First-principles data

Formula; Space group; Case; Theory; Remark; Result; lab value
MgSnGe₂O₄; -; nanosheet; HSE06 hybrid DFT; doubtful; valence band maximum below the vacuum level 5.76 eV; -
Al₂CS; R3m; (11-20) facet, 6.9 Å thick film; DFT (PBEsol); -; electron affinity χ 3.82 eV; -
GeSiO₄; P2₁/c; (001) facet, 4.7 Å thick film; DFT (PBEsol); -; E_surf 1.08 J/m2; -
InYAl2N4; P3m1; neutral In vacancy, 32-atom cell; B3LYP; doubtful; theoretical largest gap near E_F 1.371 eV; -
L21 MnCo₂Si; -; (110) facet, 5.9 Å thick film; DFT (PBEsol); -; work function 4.83 eV; -
Al₂InN₃; P-3m1; (10-10) facet, 5.2 Å thick film; HSE06 hybrid DFT; doubtful: the k-points may have missed a band edge, or a crossing of bands; theoretical E_gap 0.25 eV; -
WMoO₆; P4cc; P atom occupying an O lattice site (next to 1 W), 1 in every 24 substituted; r2SCAN meta-GGA; -; "unit-cell parameter a 5.222 Å; unit-cell parameter c 8.394 Å; average distance from the dopant site to its nearest neighbor 2.311 Å; relative variation of the volume per atom 5.503 %"; -
Ga₃Al₂P₅; R3m; (11-20) facet, 3.9 Å thick film; DFT (PBEsol); -; electron affinity χ 3.84 eV; -
Sn₃SSe₅; P3m1; -; PBE+D3(BJ); -; "unit-cell parameter a 3.806 Å; unit-cell parameter c 17.90 Å"; -
In8Al3GaP12; P1; -; DFT (PBEsol); -; "calculated density 4.228 g/cm^3; nearest-neighbor distance averaged over all atoms 2.438 Å; unit-cell parameter a 8.108 Å; cell parameter along the b axis 8.114 Å; unit-cell parameter c 10.72 Å; average nearest-neighbor distance around Ga (CN = 4) 2.390 Å"; -
MgFeF₄; Cmmm; (100) facet, 13.3 Å thick film; DFT (PBEsol); -; valence band maximum below the vacuum level 5.42 eV; -
tungsten silicide (WSi₂); -; (001) slab, around 12 angstroms thick, outermost silicon swapped out for germanium; PW91; -; N(E) within ~0.2 eV of E_F 0.654 states/eV per atom; -
wurtzite gallium monoarsenide; -; (10-10) facet, 10.4 Å thick film; DFT (PBE); -; valence band maximum below the vacuum level 4.84 eV; GaAs (phase not stated): ionisation energy 5.47 eV (photothreshold)
Si3CGe2; P3m1; (11-20) surface, 5.5 Å film; DFT (PBEsol); -; N(E) within ~0.2 eV of E_F 0.402 states/eV per atom; -
HfTiO4; C2/m; -; DFT (PBEsol); -; "calculated density 6.363 g/cm^3; nearest-neighbor distance averaged over all atoms 1.947 Å; unit-cell parameter a 10.78 Å; cell parameter along the b axis 3.907 Å; unit-cell parameter c 7.688 Å; angle between the a and c axes of the conventional cell 110.6 °"; HfTiO4 (Pbcn): density 7.21 g/cm³
WMo3SeTe7; P3m1; -; rVV10; -; "unit-cell parameter a 3.567 Å; unit-cell parameter c 28.19 Å"; -
SnGe₅N₈; Pm; -; DFT (PBEsol); -; relative permittivity ε_r (electronic contribution, averaged over directions) 5.502; -
Mg2ZnO3; P-3m1; Sb substituting for Zn, 1 in 6; DFT (PBEsol); doubtful; "total spin moment m_s of the cell 0.124 μB; maximum spin magnetic moment on a single atom 0.008 μB"; -
D022 TiAl3; I4/mmm; (100) surface, 9.5 Å film; DFT-LDA; -; N(E) within ~0.2 eV of E_F 0.713 states/eV per atom; -
In4GaAs2Sb3; Cm; neutral In-on-As antisite (site 2 of 2), 30-atom cell; DFT (PBEsol); -; theoretical energy separation between the highest filled and lowest empty states 0.000 eV; -
A15 trichromium silicide; -; Ga atom occupying a Si lattice site, 1 in every 8 substituted; optB86b-vdW; -; N(E) within ~0.4 eV of E_F 0.685 states/eV per atom; -
boron nitride (BN); P-6m2; C atom occupying a N lattice site (site 2 of 2), 1 in every 18 substituted; HSE06@PBE; -; "theoretical largest gap near E_F 3.009 eV; theoretical energy separation between the highest filled and lowest empty states 1.691 eV; total spin moment m_s of the cell 1 μB; maximum spin magnetic moment on a single atom 0.181 μB"; undoped BN (P-6m2): optical gap 6.04 eV (deep-UV cryogenic micro-photoluminescence of the exciton)
AlCu; P-6m2; -; DFT (PBE); -; "unit-cell parameter a 2.798 Å; unit-cell parameter c 4.062 Å"; -
MgAg; Pm-3m; -; DFT-LDA; -; "unit-cell parameter a 3.240 Å; calculated density 6.454 g/cm^3; nearest-neighbor distance averaged over all atoms 2.806 Å; minimum distance between any two atoms 2.806 Å"; a = 3.32 Å (B2), density 6.111 g/cm³ (beta', single crystal, 77 K)